DFT results

| compound | space group | case | theory | remark | result | experiment |
|---|---|---|---|---|---|---|
| monoclinic Bi₃SbSe₃Te₃ | Pm | - | PBE+D3(BJ) | - | harmonic mean of the directional hole effective masses 0.097 mₑ | - |
| Ca₂ZnCl₆ | - | nanosheet | HSE06@PBE | - | computed E_g^dir 5.899 eV | - |
| trigonal GeSi₃ | P3m1 | +2% biaxial strain parallel to (101̄0) | SevenNet-0 (machine-learned potential) | - | energy difference ΔE with respect to the unstrained lattice 7.833 meV/atom; avg. in-plane stress (+ = tension) 2.875 GPa | - |
| orthorhombic ZrGeTe₄ | Cmc2₁ | - | r²SCAN+rVV10 | - | volume 30.0 Å³/atom | volume 29.04 Å³/atom (150 K, diffraction) |
| ReO3-type aluminium trifluoride | - | uniaxial [001] strain of +3% | DFT-PBE | - | frequency of the lowest Γ-point optical mode (negative values denote imaginary frequencies) 207.4 cm-1; average electronic part of the relative permittivity 1.895; n_avg (long-wavelength limit, mean over directions) 1.377; optical birefringence (extraordinary minus ordinary) 0.007 | unstrained AlF3 (R-3c): refractive index 1.38 (average index) |
| monoclinic Pt₂IrNiSi₄ | Pm | - | DFT-r2SCAN | doubtful: it includes the strain energy of another functional's geometry | enthalpy of formation -0.66 eV atom⁻¹ | - |
| tetragonal Pb₃MgO₄ | P4/mmm | - | DFT-PBEsol | - | volume 16.8 Å³/atom | - |
| KNaPdH4 | I-4m2 | on the lattice of NaAgPdH4 | DFT (LDA) | - | computed bandgap energy 2.26 eV | - |
| orthorhombic SnGeSc₄Te₈ | C222 | +3% biaxial strain in (001), no Poisson relaxation | DFT-PBE | - | ⟨d_NN⟩ 2.949 Å; shortest bond length from Ge to its first coordination sphere 2.953 Å; maximum distance from Ge to its first-shell neighbors 3.158 Å | - |
| Ni4SiGe3 | Pm | +1% biaxial strain in the (001) plane | DFT-PBE | - | maximum distance from Ge to its first-shell neighbors 2.871 Å; ε_zz (z normal to the (001) plane) -0.960 % | - |
| Y2InN3 | P-3m1 | on the lattice of Sc2InN3 | DFT (LDA) | - | computed E_g^dir 1.545 eV | - |
| Ge7C | P3m1 | - | DFT-r2SCAN | - | volume 20.1 Å³/atom | - |
| InGa | Aem2 | - | DFT-PBE | - | electronic DOS in a window of about ±0.2 eV centered on the Fermi energy 0.252 states/eV per atom | - |
| trigonal magnesium germanium nitride | P3m1 | - | r²SCAN+D3(BJ) | - | volume 11.9 Å³/atom | - |
| tetragonal SrH₂GeO₄ | I4̄2d | - | DFT (LDA) | - | computed bandgap energy 4.16 eV | - |
| Y2Al5BN8 | P3m1 | - | DFT-PBE | - | average electron effective mass 0.33 mₑ | - |